Calculated properties

BiO6VZn2 (P-1), substitutional titanium impurity at the bismuth site (Ti_{Bi}), 1/4 substitution | HSE06 | calculated maximum bandgap in the neighbourhood of the Fermi energy 2.432 eV | calculated ε(lowest unoccupied) − ε(highest occupied) 2.432 eV | total magnetic moment per cell 1 μB | maximum atom-resolved spin moment 0.772 μB; vs observed: undoped BiO6VZn2 (P-1): band gap = 2.4 eV (powder, diffuse reflectance)
FeMnS2 (P-4m2), 2D form, 1 layer thick | rVV10 (remark: doubtful) | formation energy -0.49 eV atom⁻¹
Al3AsGa2P4 (Imm2), neutral aluminum vacancy (V_{Al}) (site 1 of 3), 30-atom supercell | r²SCAN | calculated maximum bandgap in the neighbourhood of the Fermi energy 1.363 eV | calculated ε(lowest unoccupied) − ε(highest occupied) 0.000 eV
B2Rh5Sc2Ti (P4/mbm), substitutional tantalum impurity at the scandium site (Ta_{Sc}), 1/8 substitution | HSE06 | substitution energy 2.05 eV